{"formula": "rock-salt SnSb", "sg": "Fm-3m", "case": "(001)-plane biaxial strain: +3%", "xc": "WC", "mean atomic volume [A^3/atom]": 29.8, "lab value": "unstrained SnSb (Fm-3m): volume = 28.79 Å³/atom (diffraction)"}
{"formula": "CuPt-type In0.5Ga0.5P", "case": "at 1.5 GPa", "xc": "GFN1-xTB (tight binding)", "lowest zone-center optical phonon frequency (negative if imaginary) [1/cm]": 50.67}
{"formula": "hafnium tantalum niobium nitride HfTa2Nb2N5", "sg": "I4mm", "case": "(001)-plane biaxial strain: -1.6%", "xc": "revTPSS", "calculated band gap Eg [eV]": 0.00}
{"formula": "cadmium manganese hafnium oxide CdMnHf2O6", "sg": "Pmc21", "xc": "PBE+U", "formation energy [eV/atom]": -3.06}
{"formula": "wurtzite AlAs", "xc": "MACE-MPA-0 (machine-learned potential)", "mean atomic volume [A^3/atom]": 23.5, "lab value": "AlAs (F-43m): volume = 22.67 Å³/atom (diffraction)"}
{"formula": "ordered Hf0.8Zr0.2N", "sg": "Immm", "case": "+1.5% biaxial (001) strain at constant perpendicular cell length", "xc": "PBEsol", "density of states within about 0.2 eV of the Fermi energy [states/eV per atom]": 0.293, "E_strained − E_unstrained [meV atom⁻¹]": 10.07, "mean biaxial stress (tension positive) [GPa]": 9.376}
{"formula": "Mg6CdFeO8", "sg": "P4/mmm", "case": "+0.5% biaxial strain in the (001) plane", "xc": "PET-OMat-S (machine-learned potential)", "E_strained − E_unstrained [meV atom⁻¹]": 0.391, "mean biaxial stress (tension positive) [GPa]": 1.186}
{"formula": "ordered Ta0.25Nb0.75Se2", "sg": "P2/m", "xc": "PBEsol", "mean atomic volume [A^3/atom]": 21.3}
{"formula": "IrPd2NiGe2", "sg": "P-4m2", "xc": "PBEsol", "density of states within about 0.2 eV of the Fermi energy [states/eV per atom]": 0.377}
{"formula": "niobium molybdenum sulfide NbMo3S8", "sg": "P-6m2", "case": "(0001)-plane biaxial strain: +1.5%", "xc": "PBE+D3(BJ)", "mean atomic volume [A^3/atom]": 18.0}
{"formula": "InGaN2", "sg": "P3m1", "xc": "PBE", "calculated band gap Eg [eV]": 0.37, "lab value": "In0.5Ga0.5N (alloy, wurtzite, P63mc): band gap = 1.75 eV (film, 295 K, optical absorption)"}
{"formula": "CsCl-type AuLi", "xc": "PBEsol", "remark": "doubtful", "average band velocity magnitude at EF [10⁵ m/s]": 9.292}
{"formula": "ordered Zr0.25Ti0.75N", "sg": "Cmmm", "case": "(001)-plane biaxial strain: +1.6%", "xc": "PET-MAD-S 1.6 (machine-learned potential)", "mean atomic volume [A^3/atom]": 10.4}
{"formula": "vacancy-ordered double perovskite Rb2SnBr6", "case": "(001)-plane biaxial strain: -2.25%", "xc": "PBEsol", "E_strained − E_unstrained [meV atom⁻¹]": 2.367, "mean biaxial stress (tension positive) [GPa]": -0.517}
{"formula": "α-cristobalite SiO2", "sg": "P41212", "case": "+2% strain applied along the [110] axis", "xc": "PBE", "remark": "without LO-TO splitting", "top zone-centre optical mode [1/cm]": 1177, "lab value": "unstrained SiO2 (P41212): highest zone-centre phonon = 1196 cm⁻¹ (powder, infrared spectroscopy)"}
{"formula": "Al2InGaO6", "sg": "P-6m2", "xc": "MACE-MPA-0+D3(BJ) (machine-learned potential)", "remark": "without LO-TO splitting", "top zone-centre optical mode [1/cm]": 845}
{"formula": "Fe6PdNi intermetallic", "sg": "P4/mmm", "xc": "EAM (force field)", "remark": "doubtful: it relaxed to a cell whose proportions differ from the given one's by over 8%", "lowest zone-center optical phonon frequency (negative if imaginary) [1/cm]": 104.0}
{"formula": "6H-SiC", "sg": "P63mc", "case": "+1.6% biaxial (0001) strain at constant perpendicular cell length", "xc": "mBJ", "remark": "doubtful: the result may have an error that comes from the set-up or the analysis", "hole eff. mass (directional harmonic avg.) [mₑ]": 0.601, "lab value": "SiC (6H, P63mc): hole mass = 1 m_e (p-type, Hall measurements)"}
{"formula": "Si-I", "xc": "HSEsol", "calculated band gap Eg [eV]": 1.13, "lab value": "band gap = 1.1 eV (bulk)"}
{"formula": "GeSi5C6", "sg": "P3m1", "case": "constrained to the SnSi5C6 lattice", "xc": "HSE06@PBE", "calculated Eg^dir [eV]": 4.085}
{"formula": "ZrGe5N8", "sg": "R-3m", "xc": "PBE0", "calculated band gap Eg [eV]": 3.09}
{"formula": "GaAlPSb", "sg": "R3m", "xc": "PET-OMAD-S+D3(BJ) (machine-learned potential)", "lowest zone-center optical phonon frequency (negative if imaginary) [1/cm]": 64.24}
{"formula": "PdNb2S3Se3", "case": "free-standing 2D crystal, both in-plane lattice constants changed by +4.8%", "xc": "PET-OMat-S (machine-learned potential)", "E_strained − E_unstrained [meV atom⁻¹]": 43.46, "average in-plane stress σ2D (+ tensile, − compressive) [N/m]": 3.894}
{"formula": "ordered Ga0.75In0.25As", "sg": "P3m1", "xc": "GFN1-xTB (tight binding)", "mean atomic volume [A^3/atom]": 24.3}
{"formula": "cubic Laves phase SrPd2", "sg": "Fd-3m", "xc": "r2SCAN", "density of states within about 0.2 eV of the Fermi energy [states/eV per atom]": 0.373, "modulus of rigidity (Hill average) [GPa]": 35.13, "Hill Young's modulus EH [GPa]": 93.41, "c11 [GPa]": 126.0, "c12 [GPa]": 73.91, "c44 [GPa]": 42.94}
{"formula": "ZrC2O6", "sg": "C222", "xc": "MACE-MPA-0 (machine-learned potential)", "mean atomic volume [A^3/atom]": 12.6}
{"formula": "ordered Sc0.5Al0.5N", "sg": "P4/mmm", "case": "shear strain of +1.5% between the [100] and [001] directions", "xc": "vdW-DF-C09", "average electron effective mass [mₑ]": 0.21}
{"formula": "lanthanum yttrium aluminum oxide LaYAl2O6", "sg": "Imm2", "case": "(001)-plane biaxial strain: +1%", "xc": "PBE", "longest O–X distance (X = first-shell neighbor) [angstrom]": 1.969, "out-of-plane strain ε⊥ for the (001) orientation [%]": -0.539}
{"formula": "MnCoNi6 intermetallic", "sg": "P4/mmm", "case": "(001)-plane biaxial strain: -0.8%", "xc": "LDA", "calculated band gap Eg [eV]": 0.00}
{"formula": "VZrCN", "sg": "P4/mmm", "xc": "PBE", "remark": "doubtful", "formation energy [eV/atom]": -0.87}
{"formula": "LiIn2Sn intermetallic", "sg": "Fm-3m", "xc": "r2SCAN", "formation energy [eV/atom]": -0.05}
{"formula": "GeC", "sg": "Pnnm", "xc": "SevenNet-l3i5 (machine-learned potential)", "lowest zone-center optical phonon frequency (negative if imaginary) [1/cm]": 109.0}